First-principles data

r2SCAN gives monoclinic RbInSe$_2$ (rubidium indium selenide) (C2/m) a volume per atom of 29.0 Å³/atom. Experiment gives RbInSe2 (C2/c) a volume of 32.77 Å³/atom (diffraction). HSE06 predicts that the (100) surface of KBH4 (P42/nmc) (11.6 Å film) has a height difference between the highest and lowest nuclei in the film of 11.25 Å and a minimum nearest-neighbour distance of 1.222 Å. optB88-vdW predicts that the (110) surface of TiTaMoRh (F-43m) (11.1 Å film) has a work function Φ of 4.35 eV. PBEsol predicts that ZrTi3V2C6 (C2/m) has a DOS near E$_F$ (about ±0.4 eV) of 0.356 states/eV per atom, a VRH shear modulus G of 190.9 GPa, a VRH Young's modulus of 464.8 GPa, a Voigt-Reuss-Hill Poisson ratio ν$_{VRH}$ of 0.217, a polycrystalline longitudinal sound velocity of 9.651 km s⁻¹ and a transverse elastic wave velocity in the polycrystal of 5.801 km s⁻¹. r2SCAN predicts that the (001) surface of HfCoSi2 (Cmcm) (7.8 Å film) has an E$_{surf}$ of 1.66 J/m2. HSE06 predicts that rhombohedral Hg4 Se2 Te3 Zn1 (11-20) (R3m) (film thickness 4.4 Å) has a calculated electronic band gap of 2.10 eV. SevenNet-l3i5 (machine-learned potential) gives a neutral copper-on-antimony antisite defect in cubic Cu1 F6 Sb1 (Fm-3m) (vs. pure elements, 32 atoms/cell) a defect formation enthalpy ΔH$_f$ of 4.79 eV. r²SCAN+D3(BJ) predicts that a neutral selenium-site vacancy (site 1 of 4) in monoclinic Hf3 S2 Se6 Zr1 (Cm) (36 atoms per supercell) has a calculated largest energy gap near the Fermi level of 1.138 eV and a calculated occupied-unoccupied gap of 0.000 eV. MACE-MPA-0 (machine-learned potential) predicts that RuAgO4 (I41/a) has a volume per atom of 13.8 Å³/atom. PBEsol gives Al substituting for Sn in Nb4SnC2P (P-6m2) (1 in 4) a ΔE$_{sub}$ of -0.10 eV. PBEsol predicts that hexagonal intermetallic Au$_3$Ag$_2$In$_3$ (P6$_3$/mcm) has a DOS near E$_F$ (about ±0.4 eV) of 0.272 states/eV per atom. r2SCAN predicts that a neutral interstitial carbon atom in tetragonal intermetallic LuFe$_4$Al$_8$ (I4/mmm) (26 atoms per supercell) has a DOS near E$_F$ (about ±0.4 eV) of 0.439 states/eV per atom, an electron spin polarization in an energy window around E$_F$ of -30.55 %, a total magnetic moment per cell of 11.5 μB and a maximum local spin moment of 1.892 μB. PBEsol gives the (11-20) surface of Cd2ZnS2Te (P3m1) (8.3 Å film) an ionization potential of 5.45 eV. r2SCAN gives the (10-11) surface plane of hexagonal MgNi$_6$Ge$_6$ (magnesium nickel germanide) (P6/mmm) (film thickness 7.6 Å) a work function Φ of 4.72 eV. r²SCAN+rVV10 predicts that a substitutional phosphorus impurity at the sulfur site (site 3 of 4) in trigonal Pt1 S1 Se1 (P3m1) (8.33% P-doped) has a DOS near E$_F$ (about ±0.4 eV) of 0.143 states/eV per atom. PBEsol predicts that a substitutional barium impurity at the lanthanum site (15-fold site) in monoclinic intermetallic La$_2$Zn$_5$Sn (P2$_1$/m) (1 out of 8) has a DOS near E$_F$ (about ±0.4 eV) of 0.502 states/eV per atom. r2SCAN predicts that rhombohedral intermetallic Sc$_4$Rh$_2$NiGa (R-3m) has a volume per atom of 16.9 Å³/atom. r²SCAN+SOC predicts that a neutral interstitial boron atom in cubic intermetallic TiNbZn$_4$ (F-43m) (24 atoms per supercell) has a DOS near E$_F$ (about ±0.4 eV) of 0.699 states/eV per atom. r2SCAN predicts that the (10-10) surface plane of hexagonal TiNb$_2$C (titanium niobium carbide) (P6$_3$/mmc) (film thickness 13.3 Å) has a calculated electronic band gap of 0.00 eV. PET-OMat-S+D3(BJ) (machine-learned potential) predicts that Bi substituting for Sn in Hf2ZrSnSe8 (P3m1) (1 in 4) has a ΔE$_{sub}$ of 0.96 eV. r2SCAN gives a substitutional antimony impurity at the tin site in tetragonal intermetallic CoSn$_2$ (I4/mcm) (25% Sb-doped) a DOS near E$_F$ (about ±0.4 eV) of 0.514 states/eV per atom. PBEsol predicts that monoclinic As1 Au6 Cs2 Rb4 Sb3 (Pm) has an energy at which optical absorption first reaches 10 per micrometre of 1.689 eV, a reflectance (589 nm) of 43.38 %, a refractive index n (λ = 589 nm) of 3.954, an Im(ñ) at 589 nm of 1.841, a refractive index n (λ = 193 nm) of 1.218 and an Im(ñ) at 193 nm of 1.326. r2SCAN predicts that triclinic intermetallic Au$_5$Ag$_2$ (P-1) has a unit cell dimension a of 5.030 Å, a lattice parameter b of 6.931 Å and a c-axis lattice parameter of 7.544 Å. r²SCAN-L predicts that a neutral sulfur-site vacancy (site 5 of 5) in monoclinic ordered PtS$_{1.25}$Te$_{0.75}$ (Pm) (24 atoms per supercell) has a DOS near E$_F$ (about ±0.4 eV) of 0.310 states/eV per atom. N12 predicts that a neutral magnesium-site vacancy in tetragonal SrMg$_2$H$_6$ (strontium magnesium hydride) (P4/mmm) (72 atoms per supercell) (remark: doubtful: the moment doesn't fit the electron count, so bands are partly filled on this k-mesh) has a total magnetic moment per cell of 0.889 μB and a maximum local spin moment of 0.229 μB. PET-OMat-S (machine-learned potential) predicts that tetragonal Zr$_2$Ti$_2$CrN$_5$ (zirconium titanium chromium nitride) (I4mm) (remark: not the ground state) has a volume per atom of 10.7 Å³/atom. PBEsol gives the (001) surface of HfNi2Te3 (C2/m) (14.2 Å film) a work function Φ of 4.63 eV. HISS gives In3Ga3SSe5 (Cm) a calculated E$_g$ (direct) of 1.925 eV. r²SCAN+SOC predicts that a neutral nitrogen-site vacancy (site 5 of 6) in monoclinic HfTa$_3$N$_6$ (hafnium tantalum nitride) (P2$_1$/m) (40 atoms per supercell) has a DOS near E$_F$ (about ±0.4 eV) of 0.207 states/eV per atom. r²SCAN+SOC predicts that the (001) surface of RhSb2 (P21/c) (12.0 Å film) (remark: doubtful: it includes the strain energy of another functional's geometry) has an E$_{surf}$ of 0.93 J/m2. r²SCAN+SOC predicts that a substitutional rhenium impurity at the molybdenum site (next to 2 Mo, 8 Pt and 2 W) in monoclinic ordered W$_{0.5}$Mo$_{0.5}$Pt (Pm) (1 out of 8) has a DOS near E$_F$ (about ±0.4 eV) of 0.725 states/eV per atom. HSE06 predicts that trigonal TlMnVCl$_6$ (thallium manganese vanadium chloride) (P312) has a maximum local spin moment of 4.563 μB.